Simulation summary

Task: estimate the AFQMC on the volume (with the RPA's size correction and r²SCAN's curve) result for GeSe (space group P213, #198).
Answer: equilibrium volume V0 from auxiliary-field QMC 25.46 Å3/atom and AFQMC bulk modulus 21 GPa
In experiments on GeSe (Pnma), the volume is 22.91 Å³/atom (diffraction) and the bulk modulus is 37.9 GPa.

Q: What does AFQMC on the volume (with the RPA's size correction and r²SCAN+rVV10's curve) give for Li2C2O4·8H2O (space group P-1)?
A: The equilibrium volume V0 from auxiliary-field QMC is 7.48 Å3/atom.

Q: What does AFQMC on the volume (with the RPA's size correction) give for wurtzite AlN?
A: The equilibrium volume V0 from auxiliary-field QMC is 10.52 Å3/atom, the volume correction ΔV/V from AFQMC is 1.2 % and the AFQMC bulk modulus is 208 GPa.
In the lab, it shows a volume of 10.43 Å³/atom (diffraction) and a bulk modulus of 220 GPa (wurtzite).

Q: What does AFQMC on the volume (with the RPA's size correction) give for AsTe (space group P21/c, #14)?
A: The equilibrium volume V0 from auxiliary-field QMC is 32.12 Å3/atom and the volume correction ΔV/V from AFQMC is 3.2 %.

Q: What does AFQMC on the volume (with the RPA's size correction and r²SCAN's curve) give for Y2BeO4 (yttrium beryllium oxide) (space group I4/mmm, #139)?
A: The equilibrium volume V0 from auxiliary-field QMC is 10.33 Å3/atom and the AFQMC bulk modulus is 202 GPa.
Experimentally, Y2BeO4 (Pnma) has a volume of 12.98 Å³/atom (diffraction).